DFT results

Calculations on zinc aluminate spinel (+2.4% isotropic strain within the (111) plane) with DFT-r2SCAN yield a V/N of 9.8 Å³/atom. As measured, unstrained ZnAl2O4 (Fd-3m) has a volume of 9.44 Å³/atom (diffraction).
With MS2, we obtain for Mn₂Ge (P6₃/mmc, no. 194) (+1.5% isotropic strain within the (0001) plane) an average DOS within approximately ±0.2 eV of the Fermi level of 0.541 states/eV per atom, a spin polarization around the Fermi energy of -26.35 % and a largest atomic spin magnetic moment of 2.829 μB.
With DFT-HSE06, we obtain for SrAl2PbO6 (R32) a theoretical minimum direct band gap of 0.896 eV.
Calculations on RuPtNi₂Ge₂ (P4mm, no. 99) with PBEsol+DMFT yield a largest paramagnetic-state d-shell local moment at long times of 0.334 μB, a maximum instantaneous local moment of a d shell of 1.518 μB and a m*/m_band of 1.366.
With DFT-HSE06, we obtain for TmMg₃ (Pm3̄m, no. 221) (lattice parameters set to TmIn₃ values) a theoretical band gap of 0.00 eV.
With DFT-r2SCAN, we obtain for NiNb₄ (C2/m, no. 12) an average DOS within approximately ±0.2 eV of the Fermi level of 0.920 states/eV per atom.
Calculations on MgMoSe₄ (P2/c, no. 13) with DFT-PBEsol yield a V/N of 22.8 Å³/atom.
With DFT-PBEsol, we obtain for Sr₂TaO₄ (I4/mmm, no. 139) (-1.5% uniaxial deformation along [100]) an average DOS within approximately ±0.2 eV of the Fermi level of 0.353 states/eV per atom, a strain energy of 3.155 meV/atom and a uniaxial stress σ (positive in tension) of -4.242 GPa.
Calculations on V4Nb (R-3m) with DFT-r2SCAN yield a V/N of 14.3 Å³/atom.
Calculations on TaMoSi (Pnma, no. 62) with WC yield an average DOS within approximately ±0.4 eV of the Fermi level of 0.670 states/eV per atom.
Calculations on Rh₃IrAl₄ (P4/mmm, no. 123) (pressure: 10 GPa) with TM yield an average DOS within approximately ±0.2 eV of the Fermi level of 0.248 states/eV per atom.
With DFT-HSE06, we obtain for BaFePtP₂ (F222, no. 22) (-4.5% uniaxial deformation along [110]) (remark: doubtful: it relaxed to a cell whose proportions differ from the given one's by over 8%) an average DOS within approximately ±0.4 eV of the Fermi level of 0.386 states/eV per atom, a largest atomic spin magnetic moment of 3.229 μB, a strain energy of 9.171 meV/atom and a uniaxial stress σ (positive in tension) of -2.957 GPa.
Calculations on MgPb3Se4 (P-43m) with WC yield an electron effective mass of 0.54 m_0.
With TM, we obtain for SrCu₂GeSb₂ (P3̄m1, no. 164) (under biaxial strain of +2% in the (0001) plane, other dimensions fixed) an average DOS within approximately ±0.2 eV of the Fermi level of 0.140 states/eV per atom.
Calculations on Pt₄Ni (I4/mmm, no. 139) with DFT (LDA) (remark: doubtful) yield a magnetic moment of 0.14 Bohr magnetons per atom.
With vdW-DF2, we obtain for L12 TaCo₃ (Pm3̄m, no. 221) (+3% uniaxial deformation along [111]) an average DOS within approximately ±0.2 eV of the Fermi level of 0.959 states/eV per atom and a mean Fermi speed of 2.564 10⁵ m/s.
Calculations on SrNiCuAu (Pm, no. 6) (+1% isotropic strain within the (100) plane) with SCAN yield an average DOS within approximately ±0.2 eV of the Fermi level of 0.473 states/eV per atom.
With DFT-PBEsol, we obtain for BeZn₃SeTe₃ (Amm2, no. 38) (remark: doubtful) a static dielectric constant ε_0 of 10.6.
With DFT-r2SCAN, we obtain for NiIrCu₆ (P4/mmm, no. 123) (+1% isotropic strain within the (001) plane) an out-of-plane strain normal to (001) of -1.811 %.
With HSE12s, we obtain for Ta₈Re (I4/mmm, no. 139) an average DOS within approximately ±0.2 eV of the Fermi level of 0.839 states/eV per atom.
Calculations on Cs₃Cl₂Br (P6̄m2, no. 187) with DFT (LDA) yield a V/N of 40.0 Å³/atom.
Calculations on Li₂ZnGeS₄ (Aem2, no. 39) with SevenNet-l3i5+D3(BJ) (machine-learned potential) yield an aggregate shear-wave velocity V_S of 2.474 km s⁻¹ and a Debye characteristic temperature from elastic data of 307.2 K.
Calculations on AgYF₄ (P4/mmm, no. 123) (lattice parameters set to AgSbF₄ values) with vdW-DF-C09 yield an electron effective mass of 0.54 m_0.
Calculations on FeCo₃Ni₃ (I4mm, no. 107) with PET-OMat-S (machine-learned potential) yield an isotropic shear modulus μ (Hill approximation) of 88.56 GPa, an E_Hill of 226.5 GPa, an elastic stiffness c11 of 330.3 GPa, an elastic stiffness c12 of 48.51 GPa, an elastic stiffness c13 of 131.4 GPa and an elastic stiffness c33 of 251.6 GPa.
With vdW-DF, we obtain for Hf₄TaNbSe₆Te₆ (P1, no. 1) an average DOS within approximately ±0.4 eV of the Fermi level of 0.442 states/eV per atom.
With LDA+U, we obtain for MnRhCl6 (C2) (spins parallel) a magnetic moment of 0.50 Bohr magnetons per atom.
With DFT-PBEsol, we obtain for Pb3S2Te (C2/m) (C2/m order) a relative energy vs. C2/c ordering of -9.476 meV/atom.
With DFT (LDA), we obtain for Ge₂N₂O (Imm2, no. 44) (+1% isotropic strain within the (100) plane) a hole conductivity effective mass (directional harmonic mean) of 1.394 m_0, a strain energy of 1.588 meV/atom and a mean in-plane stress (negative in compression) of 1.897 GPa.
Calculations on Pb₂Sn₂Se₃Te (P4mm, no. 99) with DFT-r2SCAN yield a hole conductivity effective mass (directional harmonic mean) of 0.256 m_0.
Calculations on FeNi₄PdSb (P4/mmm, no. 123) with DFT-r2SCAN yield an E_f of -0.06 eV per atom.
With TASK, we obtain for Hf3TiS4Se4 (P-3m1) (+0.5% biaxial strain in the (0001) plane) a theoretical band gap of 0.44 eV.
Calculations on Fe₃In₂B₂ (Cmmm, no. 65) (magnetic ordering: ferromagnetic) with DFT-PBEsol yield an average DOS within approximately ±0.4 eV of the Fermi level of 0.754 states/eV per atom, a spin polarization around the Fermi energy of -42.60 % and a largest atomic spin magnetic moment of 2.183 μB.